Simulation summary

AgCoFeF6 (P42nm) by PBE+U => formation enthalpy -2.22 eV per atom
Mg4GeSiO8 (C2/m), on the lattice of Mg4SnSiO8 by GGA-PBE => static dielectric constant 17.2
antifluorite dilithium telluride by PET-OMAD-S (machine-learned potential) => volume 22.3 Å³/atom [measured: volume 22.93 Å³/atom (diffraction)]
WMoSi<sub>4</sub> (C2/m), -2% (001) biaxial strain by GGA-PBEsol => volume 12.9 Å³/atom
BaSrBi<sub>6</sub> (P4/mmm), -2% [100] uniaxial strain by GGA-PBE => volume 34.3 Å³/atom
Rb<sub>2</sub>HgF<sub>4</sub> (I4/mmm), at 0.5 gigapascals by AM05 => calculated direct band gap 3.674 eV
Sn<sub>3</sub>SiGe<sub>2</sub> (Imm2), +2% biaxial strain parallel to (001), zero out-of-plane strain by GGA-PBE => strain-induced change in total energy 7.580 meV per atom, average of the two in-plane principal stresses (tension taken as positive) 1.976 GPa
K<sub>4</sub>CuAs<sub>2</sub> (R-3m) by LAK (remark: doubtful: it includes the strain energy of another functional's geometry) => formation enthalpy -0.44 eV per atom